First-principles data

Formula	Symmetry	Functional	Atomic volume [Å3/atom]	experiment
NiTa2O6	P321	r2SCAN+U	11	NiTa2O6 (P42/mnm): volume 11.33 Å³/atom (diffraction)
Bi2Sr9Te6	#12	r2SCAN+rVV10	39	-
Cu2NiSn3	#194	DFT-r2SCAN	18	-
YPt2Cu7Au3	Imm2	DFT-r2SCAN	15	-